{"compound": "tetragonal CuNi₆Co", "space_group": "#123", "method": "EAM (force field)", "remark": "without LO-TO splitting", "highest Γ-point phonon frequency [cm⁻¹]": 315}
{"compound": "ZrS2", "system": "sheet, +1% biaxial strain in its plane", "method": "GGA-PBEsol", "remark": "without LO-TO splitting", "highest Γ-point phonon frequency [cm⁻¹]": 335}
{"compound": "rhombohedral ordered Sn₀.₅Ge₀.₅Se₀.₅Te₀.₅", "space_group": "#160", "method": "LDA", "remark": "without LO-TO splitting", "highest Γ-point phonon frequency [cm⁻¹]": 173}
{"compound": "InSrN", "space_group": "P42/mmc", "method": "PET-MAD-S 1.6 (machine-learned potential)", "remark": "without LO-TO splitting", "highest Γ-point phonon frequency [cm⁻¹]": 560}
{"compound": "TiPtSi", "space_group": "Pnma", "system": "+0.8% biaxial strain in the (001) plane", "method": "PET-OMAD-S (machine-learned potential)", "remark": "without LO-TO splitting", "highest Γ-point phonon frequency [cm⁻¹]": 423}
{"compound": "ordered WSe₁.₅S₀.₅", "system": "two-dimensional crystal, strained +1% along both in-plane axes", "method": "PET-OMAD-S (machine-learned potential)", "remark": "without LO-TO splitting", "highest Γ-point phonon frequency [cm⁻¹]": 385}
{"compound": "hexagonal ordered Ge₀.₇₅Si₀.₂₅", "space_group": "#186", "method": "GGA-PBE", "remark": "without LO-TO splitting", "highest Γ-point phonon frequency [cm⁻¹]": 379}
{"compound": "B2 RuAl", "space_group": "Pm-3m", "system": "+0.5% biaxial strain in the (111) plane", "method": "PET-MAD-S 1.6 (machine-learned potential)", "remark": "without LO-TO splitting", "highest Γ-point phonon frequency [cm⁻¹]": 324}
{"compound": "tetragonal Al₃P₂As", "space_group": "#119", "method": "GFN1-xTB (tight binding)", "remark": "without LO-TO splitting", "highest Γ-point phonon frequency [cm⁻¹]": 406}
{"compound": "tetragonal Sn₂LaKO₆", "space_group": "#123", "method": "GGA-PBEsol", "remark": "without LO-TO splitting", "highest Γ-point phonon frequency [cm⁻¹]": 732}
{"compound": "B3 silver bromide", "system": "+1% (001) biaxial strain", "method": "GGA-PBE", "remark": "without LO-TO splitting", "highest Γ-point phonon frequency [cm⁻¹]": 97, "lab value": "unstrained AgBr (Fm-3m): highest zone-centre phonon = 79 cm⁻¹ (290 K, far-infrared reflection)"}
{"compound": "Ta2ZnSn", "space_group": "Pmmm", "method": "GGA-PBE", "remark": "without LO-TO splitting", "highest Γ-point phonon frequency [cm⁻¹]": 192}